First-principles data

With SevenNet-l3i5 (machine-learned potential), we obtain for Al<sub>3</sub>NiRhPt (space group #99) (-1.2% uniaxial strain parallel to [110]) a volume per atom of 13.5 Å³ per atom.

With r2SCAN meta-GGA, we obtain for LaIn<sub>3</sub>As<sub>2</sub> (space group #164) (in the Li<sub>3</sub>LaAs<sub>2</sub> lattice) a reflectance (589 nm) of 70.71 %, an index of refraction at 589 nm of 2.780, an imaginary refractive index (589 nm) of 4.866, an index of refraction at 193 nm of 0.858 and an imaginary refractive index (193 nm) of 2.328.

Calculations on Ti<sub>4</sub>SrBa<sub>5</sub>O<sub>14</sub> (space group #38) (under 1.5 GPa) with r2SCAN meta-GGA yield a volume per atom of 13.9 Å³ per atom.

Calculations on MnNi (space group Cmmm) with r2SCAN meta-GGA yield a density of states within about 0.2 eV of the Fermi energy of 0.803 states/eV per atom, a spin polarization around the Fermi energy of -5.32 % and a largest atomic spin magnetic moment of 3.369 μB.

Calculations on MnMg<sub>7</sub>O<sub>8</sub> (space group #123) (+1% uniaxial strain parallel to [110]) with r2SCAN meta-GGA yield a total magnetic moment per atom of 0.31 Bohr magnetons per atom.

With PBEsol+SOC, we obtain for ZnPo (zinc polonide) (space group #216) a volume per atom of 31.5 Å³ per atom. Measurements on it find a volume of 31.39 Å³/atom (diffraction).

Calculations on PtMnFe<sub>2</sub> (space group #225) with HSE06 hybrid DFT yield a heat of formation of -0.13 eV atom⁻¹.

Calculations on Zn<sub>4</sub>HgCdTe<sub>6</sub> (space group #156) with B1WC yield a calculated lowest direct bandgap of 1.199 eV.

With HSE06 hybrid DFT, we obtain for tetragonal PbTiO3 (space group P4mm) a volume per atom of 13.6 Å³ per atom. When it is measured, the volume is 12.68 Å³/atom (298 K, diffraction).

With r2SCAN meta-GGA, we obtain for AlMg<sub>2</sub>O<sub>4</sub> (space group #139) a volume per atom of 9.8 Å³ per atom.

Calculations on Na<sub>2</sub>K<sub>2</sub>PoTe (space group #129) with TASK yield a calculated band gap of 3.99 eV.

Calculations on SnAl<sub>4</sub>GeTe<sub>2</sub> (space group #82) (+2.4% axial strain along [110] at fixed cross-section) with HSE06 hybrid DFT yield an average nearest-neighbor distance of 2.574 Å, a min. Ge–1NN distance of 2.481 Å and a distance from germanium to the furthest atom in its first coordination sphere of 2.495 Å.